Calculated properties

Within PBE+D3(BJ), rhombohedral BiInSe$_2$Te [R3m] is found to have a mean atomic volume of 28.4 Å3/atom.
Within PW91, a neutral H interstitial in Ge5C [I-4m2] (30-atom cell) is found to have a near-Fermi-level density of states (DOS, window half-width ≈ 0.4 eV) of 0.173 states/eV per atom.
A two-dimensional structure of SnPb$_3$S$_2$Se$_2$ was studied in r2SCAN (remark: doubtful), where its ionisation energy equals 4.32 eV.
Within MACE-MPA-0 (machine-learned potential), orthorhombic intermetallic Ta$_2$NbMoCo$_{12}$ [Imm2] is found to have a G$_H$ of 100.2 GPa, a modulus of elasticity (Hill average) of 262.9 GPa, an ω$_{max}$(Γ) of the simulation cell of 268.2 cm-1, an excess enthalpy over a mechanical mixture of P-6m2 TaNbCo$_6$ and P-6m2 TaMoCo$_6$ of -2.442 meV per atom, a VRH Poisson's ratio of 0.312 and a v$_L$ (polycrystal) of 5.817 km/s.
Within PBE, a (0001) slab of quartz (SiO$_2$) [P3$_1$21] (slab thickness = 9.1 Å) is found to have an ionisation energy of 8.34 eV. When SiO2 (amorphous) is measured, the ionisation energy is 9.4 eV.
a (100)-oriented tetragonal Ga$_3$As$_2$Sb surface [I-4m2] (slab thickness = 6.2 Å) was studied in PET-MAD-S 1.6 (machine-learned potential), where its surface energy per unit area equals 0.66 J/m2.
Within PBE, the (100) surface of Co6Pd [C2/m] (12.6 Å film) is found to have an average nearest-neighbour interatomic distance of 2.447 Å, a film thickness measured between the outermost atomic centers of 11.86 Å and a shortest interatomic distance of 2.359 Å.
a (001)-oriented β-Co surface (slab thickness = 3.5 Å) was studied in PBEsol, where its average nearest-neighbour interatomic distance equals 2.333 Å, its film thickness measured between the outermost atomic centers equals 1.563 Å and its shortest interatomic distance equals 2.333 Å.
The (10-10) surface of C14 Mg2Y [P63/mmc] (10.4 Å film) was studied in PBEsol, where its computed band gap equals 0.00 eV.
Within HSE06, a (11-20)-oriented trigonal cadmium manganese telluride CdMnTe$_2$ surface [P3m1] (slab thickness = 4.5 Å) (remark: not the ground state) is found to have an ionisation energy of 5.69 eV.
Within PBE+D3, a two-dimensional structure of monoclinic BiSb$_3$Se$_3$Te$_3$ [Cm] (1 ML) (remark: doubtful) is found to have an ionisation energy of 5.69 eV.
A two-dimensional structure of GeTe was studied in LDA (remark: doubtful), where its average electron effective mass equals 0.07 m0.
A Fe-for-Mo substitution in hexagonal WMoS$_2$Se$_2$ [P-6m2] (1 out of 4) was studied in PBE+D3(BJ), where its total spin moment m$_s$ of the cell equals 2.028 μ_B and its maximum site-projected spin moment equals 1.846 μ_B.
Within SevenNet-l3i5 (machine-learned potential), a two-dimensional structure of orthorhombic WTe$_2$ (1 ML) (remark: doubtful: it includes the strain energy of another functional's geometry) is found to have a formation energy per atom of -0.13 eV atom⁻¹.
orthorhombic intermetallic La$_2$Al$_3$In [Pmm2] was studied in r2SCAN, where its near-Fermi-level density of states (DOS, window half-width ≈ 0.4 eV) equals 0.484 states/eV per atom.
Within rev-vdW-DF2, an As-for-S substitution (site 3 of 3) in monoclinic Mo$_4$S$_3$Te$_5$ [Cm] (16.7% As substitution) is found to have a computed maximum gap around the Fermi energy of 0.281 eV and a computed HOMO-LUMO gap of 0.000 eV.
A neutral Cd-on-Sn antisite in CdZnSnO4 [Imma] (28-atom cell) was studied in PBE, where its total spin moment m$_s$ of the cell equals 1.987 μ_B and its maximum site-projected spin moment equals 0.183 μ_B.
Within r2SCAN, monoclinic lanthanum yttrium niobium oxide LaYNb$_2$O$_8$ [P2] is found to have an average electron effective mass of 1.88 m0.
A neutral Zn vacancy defect in ZnGa$_2$O$_4$ spinel (supercell size: 28 atoms, reference: pure elements) was studied in SevenNet-0 (machine-learned potential), where its E$_{form}$ equals 6.24 eV.
Within PBE+D3, a two-dimensional structure of monoclinic CuTe$_2$Cl [P2$_1$/c] (1 ML) is found to have a computed smallest direct gap of 0.894 eV.
Within r2SCAN, orthorhombic Zn$_2$Hg$_2$S$_3$Se [Pmm2] is found to have a B$_0$ of 65 GPa.
Within PBE, a two-dimensional structure of α-GeSe [Pnma] (2-layer stack) is found to have an ionisation energy of 4.46 eV. Experimentally, GeSe (orthorhombic (GeS-type, Pnma)) has an ionisation energy of 5.47 eV (photoemission).
Within HSE06@PBE, zircon-type HfSiO$_4$ is found to have a computed maximum gap around the Fermi energy of 7.321 eV and a computed HOMO-LUMO gap of 7.321 eV. In experiments on HfSiO4 (amorphous), the band gap is 6.0 eV.
Within HSE06@PBE, a P-for-Se substitution in tetragonal Mg$_4$SeTe$_3$ [P-4m2] (1 out of 4) is found to have a computed maximum gap around the Fermi energy of 1.855 eV, a computed HOMO-LUMO gap of 1.010 eV, a total spin moment m$_s$ of the cell of 1 μ_B and a maximum site-projected spin moment of 0.203 μ_B.
6R-CaSi2 [R-3m] was studied in r2SCAN, where its near-Fermi-level density of states (DOS, window half-width ≈ 0.4 eV) equals 0.147 states/eV per atom.
A Cd-for-Ga substitution (site 4 of 4) in monoclinic Ga$_4$Al$_4$P$_3$As$_5$ [Pm] (1 out of 8) was studied in PBE, where its computed maximum gap around the Fermi energy equals 1.127 eV and its computed HOMO-LUMO gap equals 0.000 eV.
pyrochlore Cd$_2$Ta$_2$O$_7$ was studied in PBE, where its lattice constant a equals 10.52 Å. In experiments on it, a = 10.376 Å (cubic, romeite type).
Within SevenNet-l3i5 (machine-learned potential), Ti2MoCo2Si3 [Cmcm] is found to have a B$_0$ of 197 GPa.
Within LDA, orthorhombic tungsten vanadium sulfide W$_3$VS$_8$ [Pmm2] is found to have a near-Fermi-level density of states (DOS, window half-width ≈ 0.4 eV) of 0.234 states/eV per atom.
Neutral interstitial N in rhombohedral GeSi$_5$N$_8$ [R-3m] (periodic cell with 28 atoms) was studied in HSE06@PBE, where its computed maximum gap around the Fermi energy equals 1.854 eV, its computed HOMO-LUMO gap equals 1.854 eV, its total spin moment m$_s$ of the cell equals 1 μ_B and its maximum site-projected spin moment equals 0.248 μ_B.
Within PBE, a (001)-oriented tetragonal CsO$_2$ surface (slab thickness = 10.7 Å) is found to have a computed band gap of 0.00 eV.
Within revTPSS, a (11-20)-oriented rhombohedral mercury zinc selenide Hg$_4$ZnSe$_5$ surface [R3m] (slab thickness = 8.7 Å) is found to have an ionisation energy of 5.50 eV.